Computed values

zinc-blende ZnSe (F-43m)
functional: Stillinger-Weber (force field)
longitudinal speed of sound in a polycrystal: 4.324 km/s
transverse speed of sound in a polycrystal: 2.261 km/s
elastic Debye temperature: 265.7 K
expt.: longitudinal speed of sound = 4.27 km/s (298 K), transverse speed of sound = 2.46 km/s, Debye temperature = 271 K (calorimetric, extrapolated to 0 K)

cubic BaYPt4 (F-43m, No. 216)
functional: r2SCAN
bulk modulus: 144 GPa

La2Rh4FeBi3 (P-4m2)
functional: r2SCAN
remark: not the ground state
transverse speed of sound in a polycrystal: 1.513 km/s
elastic Debye temperature: 181.6 K

monoclinic W3Se3S2Te (Cm, No. 8)
functional: HSE06+D3(BJ)
calculated smallest direct gap: 1.605 eV

orthorhombic Br3F (Cmc2_1, No. 36)
functional: v2-sregTM
calculated band gap: 1.95 eV

Ca2Mg2SiGe (Cm)
functional: MACE-MPA-0 (machine-learned potential)
volume: 23.1 Å³/atom

orthorhombic Pb4SSeTe2 (Imm2, No. 44)
functional: PET-OMAD-S (machine-learned potential)
highest zone-centre vibration of the computed cell: 195.8 cm⁻¹
energy relative to the P4/mmm order: -15.88 meV/atom

monoclinic Hg2Ge2PAs3 (C2, No. 5), +1% biaxial strain parallel to (001), zero out-of-plane strain
functional: PET-OMat-S (machine-learned potential)
energy relative to the unstrained cell: 2.038 meV/atom
mean in-plane stress, positive in tension: 1.221 GPa

orthorhombic Cu5Al6 (Immm, No. 71), in the unit cell of Pt5Al6
functional: r2SCAN
calculated band gap: 0.00 eV

trigonal SnSi5 (P3m1, No. 156)
functional: GFN1-xTB (tight binding)
elastic constant C44: 25.71 GPa
Poisson's ratio (Hill average): 0.305
Vickers hardness (empirical estimate): 4.923 GPa
longitudinal speed of sound in a polycrystal: 6.173 km/s
transverse speed of sound in a polycrystal: 3.271 km/s
elastic Debye temperature: 379.8 K

monoclinic C4H8N2O4 (C2/m, No. 12)
functional: HSE06+D3
longest distance from N to its first shell of neighbours: 1.033 Å

rhombohedral ordered PbS0.25Te0.75 (R-3m, No. 166), biaxial ε∥ = -3%, (0001) plane
functional: r2SCAN
calculated band gap: 0.28 eV

rhombohedral Hf2TaCo9 (R-3m, No. 166), +2.25% biaxial strain parallel to (0001), zero out-of-plane strain
functional: PBEsol
density of states within about 0.4 eV of the Fermi level: 1.514 states/eV per atom
energy relative to the unstrained cell: 21.01 meV/atom
mean in-plane stress, positive in tension: 11.74 GPa

tetragonal MgCu2GeSe4 (I-4, No. 82)
functional: PBEsol
calculated smallest direct gap: 0.151 eV

tetragonal ZrAu4 (I4/m, No. 87), biaxial ε∥ = +1%, (001) plane
functional: optB86b-vdW
density of states within about 0.2 eV of the Fermi level: 0.385 states/eV per atom

BiInO3 (Pna21), -1.6% uniaxial strain along [010]
functional: HSE06
calculated band gap: 4.16 eV

perovskite Ti3AlC
functional: rSCAN
density of states within about 0.2 eV of the Fermi level: 0.571 states/eV per atom

monoclinic Ga2AlPS3 (Cm, No. 8)
functional: r2SCAN
mean distance from the S site to its first shell of neighbours: 2.293 Å

rhombohedral SiP (R3m, No. 160)
functional: B1WC
calculated smallest direct gap: 2.792 eV
expt.: SiP (Cmc21): band gap = 1.71 eV

hexagonal NbAu2 (P6/mmm, No. 191), biaxial ε∥ = -4.5%, (11-20) plane
functional: vdW-DF3-opt2
remark: doubtful
mean Fermi velocity: 5.405 10⁵ m/s

tetragonal TiTe3 (P4/mmm, No. 123), biaxial ε∥ = -1%, (110) plane
functional: SCAN+rVV10
density of states within about 0.2 eV of the Fermi level: 0.456 states/eV per atom
mean Fermi velocity: 8.313 10⁵ m/s
spin polarisation near the Fermi level: 43.07 %
largest spin moment on one atom: 1.646 μB
energy relative to the unstrained cell: 3.535 meV/atom
mean in-plane stress, positive in tension: -1.779 GPa

SnBr2 (P-3m1)
functional: LDA
volume: 31.5 Å³/atom

La2NOCl (P3m1), on the lattice of Ac2NOCl
functional: PBEsol
elastic constant C33: 48.01 GPa
elastic constant C44: 16.99 GPa
Poisson's ratio (Hill average): 0.237
longitudinal speed of sound in a polycrystal: 3.514 km/s
transverse speed of sound in a polycrystal: 2.062 km/s
elastic Debye temperature: 240.7 K

AgAu3In4O8 (Imm2)
functional: PBEsol
energy of formation: -1.06 eV/atom